Simulation summary

Crystal & Space group & lab value & Theory & Remark & Highest optical phonon frequency at Γ [cm⁻¹] \\
\hline
Li2 Na1 Sb1 & Fm$\bar{3}$m, no. 225 & - & r2SCAN+rVV10 & without LO-TO splitting & 306 \\
As1 Ca3 N1 & Pm$\bar{3}$m, no. 221 & - & r2SCAN & without LO-TO splitting & 368 \\
I3 Tl1 & C2/m, no. 12 & - & r2SCAN+rVV10 & without LO-TO splitting & 116 \\
Na2 Se3 Sn1 & Cc, no. 9 & - & r2SCAN+rVV10 & without LO-TO splitting & 270 \\
Cl1 Cs1 F1 & I4/mmm, no. 139 & - & HSE06 & without LO-TO splitting & 468 \\
monoclinic AgSCN & - & highest zone-centre phonon = 2150 cm⁻¹ (powder, Raman) & r2SCAN & without LO-TO splitting & 2183 \\
Bi1 In1 Li2 Te4 & I$\bar{4}$2m, no. 121 & - & r2SCAN+rVV10 & without LO-TO splitting & 246 \\
CsCdScSe3 & Cmcm & - & r2SCAN & without LO-TO splitting & 245 \\